r2SCAN run on GeC [P3m1], -3% biaxial strain in the (0001) plane finished: calculated band gap = 2.0 eV
r²SCANh run on tetragonal MgMnSe₂ [P4̄m2, #115], under an applied pressure of 0.5 GPa finished: calculated band gap = 3.6 eV
LDA run on trigonal BiSbTe₂ [P3m1, #156], (0001) biaxial strain, ε = +1.2% finished: calculated band gap = 0.0 eV
PBE+rVV10L run on orthorhombic N₂VW [Pmm2, #25] finished: calculated band gap = 0.0 eV
LDA run on tetragonal Bi₃In₅ [I4/mcm, #140], -3% [110] uniaxial strain finished: calculated band gap = 0.0 eV; vs observed: unstrained Bi3In5 (I4/mcm): band gap = 0 eV (a metal, no gap)
HSE06@PBE run on trigonal Al₅InN₆ [P3m1, #156], under an applied pressure of 5 GPa finished: calculated band gap = 2.7 eV
HSEsol run on rhombohedral AsBrLi₂Rb₂ [R3m, #160] finished: calculated band gap = 0.8 eV
vdW-DF-C09 run on TaMnB2 [Amm2], -0.75% biaxial strain in the (010) plane finished: calculated band gap = 0.0 eV
PBE+D3(BJ) run on orthorhombic AlInO₃ [Imma, #74], (010) biaxial strain, ε = +2% finished: calculated band gap = 1.5 eV
mBJ run on cubic ordered Ba₀.₅Sr₀.₅TiO₃ [Fm3̄m, #225], -1.5% [111] uniaxial strain finished: calculated band gap = 2.7 eV; vs observed: Ba0.5Sr0.5TiO3 (alloy, Pm-3m): optical gap = 3.96 eV (film)
GW (G0W0 from PBEsol) run on Mg4STe3 [P-4m2] finished: calculated band gap = 3.2 eV
PBE0@PBE run on rhombohedral FLiNSb [R3m, #160] finished: calculated band gap = 3.0 eV
HSE03 run on rhombohedral CuO₃Ta [R3̄c, #167], under an applied pressure of 4 GPa finished: calculated band gap = 1.8 eV; vs observed: CuO3Ta (R-3c) at ambient pressure: band gap = 2.23 eV (powder, diffuse reflectance)
HSE06 run on ordered SnS₀.₅Se₁.₅, sheet, lattice fixed to that of W₂SSe₃ (remark: doubtful: a control may not isolate what it is meant to, or may not be quite as described) finished: calculated band gap = 0.0 eV
HSE06 run on wurtzite AlAs [P63mc], on the lattice of GaAs finished: calculated band gap = 2.4 eV; vs observed: unstrained AlAs (zincblende, F-43m): band gap = 2.15 eV (300 K, indirect, excitonic gap, photoluminescence)
HSE06@PBE run on orthorhombic AgBiK₂ [Cmcm, #63], +0.75% [100] uniaxial strain finished: calculated band gap = 1.2 eV
LAK run on tetragonal CsF₆Rb₂Sc [I4/m, #87], (110) biaxial strain, ε∥ = +2.4%, ε⊥ = 0 finished: calculated band gap = 6.3 eV
PBE run on LaNbO4 [P2/c] finished: calculated band gap = 3.4 eV; vs observed: LaNbO4 (monoclinic fergusonite, C2/c): band gap = 4.35 eV (powder, UV-vis diffuse reflectance)
HSE06@PBE run on tetragonal BH₄Na [P4₂/nmc, #137], P4̄21c symmetry prior to optimization finished: calculated band gap = 7.4 eV
PBE0 run on tetragonal ordered Sc₀.₆In₀.₂Ga₀.₂N [I4mm, #107] finished: calculated band gap = 2.2 eV
PBE run on cubic Be₂C [Fm3̄m, #225] finished: calculated band gap = 1.2 eV
rev-vdW-DF2 run on trigonal GeSb₄Te₇, (0001) biaxial strain, ε∥ = +1%, ε⊥ = 0 (remark: doubtful: the gap is so narrow that the bands may be crossed or inverted) finished: calculated band gap = 0.1 eV; vs observed: GeSb4Te7 (amorphous): optical gap = 0.5 eV (film, optical transmission)
rev-vdW-DF2 run on trigonal ordered Ga₀.₇₅Al₀.₂₅N [P3m1, #156] finished: calculated band gap = 2.1 eV; vs observed: Ga0.75Al0.25N (alloy, P63mc): band gap = 3.95 eV (film, 106 nm, 300 K, spectroscopic ellipsometry)
WC run on tetragonal ordered BaZr₀.₅Ti₀.₅O₃ [P4mm, #99] finished: calculated band gap = 2.3 eV; vs observed: BaZr0.5Ti0.5O3 (alloy, Pm-3m): band gap = 3.3 eV (diffuse reflectance)
PBE run on orthorhombic Ba₃HfO₉Zr₂ [Cmmm, #65] finished: calculated band gap = 3.4 eV
GW (G0W0 from PBE) run on cubic perovskite CaO₃Sn [Pm3̄m, #221], under an applied pressure of 4 GPa finished: calculated band gap = 3.8 eV; vs observed: CaO3Sn (perovskite, Pnma) at ambient pressure: optical gap = 4.44 eV
TPSS run on orthorhombic Ag₄Pd [Ccce, #68] finished: calculated band gap = 0.0 eV
r2SCAN run on hexagonal GeRuSc [P6̄2m, #189], (0001) biaxial strain, ε = -2.4% finished: calculated band gap = 0.0 eV
r2SCAN run on TlCuO [P4322] finished: calculated band gap = 0.7 eV
r2SCAN run on monoclinic O₄TaY [P2₁/c, #14] finished: calculated band gap = 3.2 eV; vs observed: O4TaY (phase not stated): optical gap = 5.1 eV (undoped, absorption and luminescence spectra)
LDA run on orthorhombic PdPtSi [Amm2, #38], (001) biaxial strain, ε = -0.8% finished: calculated band gap = 0.0 eV
TPSS run on tetragonal AgInLa₂Sb₄ [P4̄m2, #115], under an applied pressure of 6 GPa finished: calculated band gap = 0.0 eV